Simulation summary

## InP in I4/mcm
DFT-PBEsol results
lowest optical phonon at the zone centre (negative if imaginary): -155.3 cm⁻¹

## Hf2TiKO6 in Fm-3m
DFT-PBEsol results
magnetic moment: 0.10 μB/atom

## Ni3CuAl4 in R-3m, +2% biaxial strain in the (0001) plane
EAM (force field) results
volume: 13.9 Å³/atom

## SnPbTe2 in Pmma, (001) in-plane biaxial strain of +1%, no out-of-plane cell relaxation
DFT-PBEsol results
remark: doubtful
density of states within about 0.2 eV of the Fermi level: 0.111 states/eV per atom

## Zn7S4Se3 in R3m, +0.75% equibiaxial strain in (0001)
Stillinger-Weber (force field) results
energy relative to the unstrained cell: 0.984 meV/atom
mean in-plane stress, positive in tension: 0.990 GPa

## Ag3PO4 in C2/c
DFT-PBE results
density: 6.009 g/cm³
mean distance to the nearest neighbour: 1.827 Å
lattice constant a: 10.27 Å
lattice constant b: 4.998 Å
lattice constant c: 10.07 Å
β of the conventional cell: 116.5 °
measured: Ag3PO4 (P-43n): density 6.37 g/cm³

## MoWSe4 in Pmma, +1% equibiaxial strain in (100)
GFN1-xTB (tight binding) results
calculated band gap: 1.21 eV
measured: Mo0.5W0.5Se2 (monolayer, P63/mmc): optical gap 1.57 eV (monolayer, 300 K, photoluminescence)

## Al3Hg in P-6m2
WC results
density of states within about 0.2 eV of the Fermi level: 0.349 states/eV per atom

## Sn2CaSrO6 in Fm-3m
SCAN results
remark: doubtful
hole mass (harmonic mean over directions): 1.024 m_e

## Bi2O2Se in I4/mmm, +1.6% equibiaxial strain in (001)
DFT-PBEsol results
remark: without LO-TO splitting
highest zone-center phonon: 413 cm-1

## Al3GaAs4 in Amm2, [100] axis strained uniaxially by +1.5%
DFT-PBEsol results
longest distance from Ga to its first shell of neighbours: 2.470 Å
mean transverse strain: -0.377 %

## GeSi3 in P2/m, +2.4% equibiaxial strain in (001)
PET-MAD-S 1.6 (machine-learned potential) results
remark: without LO-TO splitting
highest zone-center phonon: 482 cm-1
measured: Si0.75Ge0.25 (diamond-type random alloy, Fd-3m): highest zone-centre phonon 502 cm⁻¹ (film, 300 K, Raman scattering)